Calculated properties

Al₄GaIn₃P₈ (Pm) by HSE06 hybrid DFT -> calculated largest E_g near the Fermi energy 2.092 eV, calculated HOMO-LUMO gap 2.092 eV
Al₃GaMg₄Se₆Te₄ (Cm) by rev-vdW-DF2 -> average distance from Ga to its 4 nearest neighbors 2.556 Å, average distance from Al to its 4 nearest neighbors 2.527 Å
CuPdBiSe3 (P212121) by HSE06 hybrid DFT -> calculated smallest direct gap 1.216 eV
As₃AuLa₂Rh₄ (P4̄m2), neutral native Rh interstitial, 30-atom supercell, referenced to the pure elements by HSE06 hybrid DFT (remark: doubtful: it includes the strain energy of another functional's geometry) -> defect formation enthalpy ΔH_f 1.08 eV
K3InCl6 (R-3) by TASK -> calculated largest E_g near the Fermi energy 5.565 eV, calculated HOMO-LUMO gap 5.565 eV
Ge8SSe2Te5 (Pm), neutral S-on-Se antisite (6-fold site), 32-atom cell, from the pure elements by r2SCAN meta-GGA -> defect formation enthalpy ΔH_f 0.02 eV
Co₃Cu₄ (I4mm) by r2SCAN+rVV10 -> calculated E_gap 0.00 eV
Li2BaCaP2 (P-3m1), (11-20) surface, 4.4 Å film by HSE06 hybrid DFT -> valence band maximum below the vacuum level 3.31 eV
Mo₂PtTi₃ (Cmmm) by MS-PBEl (remark: doubtful: it includes the strain energy of another functional's geometry) -> ΔE_f -0.48 eV per atom
(100)-oriented PdSbSr surface (I4₁md), film 11.2 angstroms in thickness by TASK -> electronic density of states near the Fermi level (within about 0.2 eV) 0.416 states/eV per atom
Cr₃Mo₂N₄Ta₃ (P4mm), neutral Mo-site vacancy (site 1 of 2), 48-atom supercell, referenced to the pure elements by r2SCAN+rVV10 -> defect formation enthalpy ΔH_f 3.72 eV
(100)-oriented B₂CPt₂Th surface (I4/mmm), film 7.6 angstroms in thickness by HSE06 hybrid DFT (remark: doubtful: it includes the strain energy of another functional's geometry) -> E_surf 2.25 J/m2
D022 Al₃Ta by HSE06 hybrid DFT -> electronic density of states near the Fermi level (within about 0.4 eV) 0.121 states/eV per atom
NbW3Si8 (P4/mmm), As substituting for Si (site 4 of 4), 1 in 32 by HSE06 hybrid DFT (remark: doubtful: it includes the strain energy of another functional's geometry) -> substitutional energy 0.18 eV
CaNiP₂Pd (I4̄m2) by DFT-LDA -> electronic density of states near the Fermi level (within about 0.2 eV) 0.427 states/eV per atom
(010)-oriented AuPd₅ surface (C2/m), film 8.3 angstroms in thickness by HSE12s -> workfunction 4.62 eV
Cu₂InLaO₄ (P3̄m1) by r2SCAN+rVV10 -> ΔE_f -1.83 eV per atom
(110)-oriented GaInSb₂ surface (Pmn2₁), film 8.7 angstroms in thickness by HSE06 hybrid DFT -> EA 3.97 eV
C₃Si₅ (I4̄2m), neutral C-site vacancy (site 2 of 2), C-rich case, periodic cell with 40 atoms by HSE06 hybrid DFT (remark: doubtful: it includes the strain energy of another functional's geometry) -> defect formation enthalpy ΔH_f -0.14 eV
Se₆TaTiZr, Cd-on-Ti substitution in a sheet, 1 of 4 replaced by DFT-LDA -> workfunction 5.37 eV
(101̄0)-oriented Hf₂N₃V surface (P3̄m1), film 8.1 angstroms in thickness by DFT (PBEsol) (remark: doubtful) -> electronic density of states near the Fermi level (within about 0.2 eV) 0.492 states/eV per atom
C11b AlCr₂ (I4/mmm), vanadium-on-Cr substitution, 1 of 18 replaced by HSE06 hybrid DFT -> substitutional energy -1.23 eV
Ba₂O₆SnZr (P4/mmm), neutral Ba-site vacancy, 30-atom host supercell by HSE06 hybrid DFT -> calculated largest E_g near the Fermi energy 4.317 eV, calculated HOMO-LUMO gap 0.000 eV, cell spin magnetic moment 2 μB, largest single-site spin moment (m_max) 0.237 μB [lab value: undoped BaZr0.5Sn0.5O3 (alloy, Pm-3m): band gap = 4.2 eV (UV-vis diffuse reflectance at room temperature)]
C₄MoNb₂Ti (I4̄m2), Fe-on-Mo substitution, 1 of 4 replaced by HSE06 hybrid DFT -> electronic density of states near the Fermi level (within about 0.4 eV) 0.293 states/eV per atom, spin polarisation of the electronic states near the Fermi level -5.59 %, cell spin magnetic moment 5.123 μB, largest single-site spin moment (m_max) 3.749 μB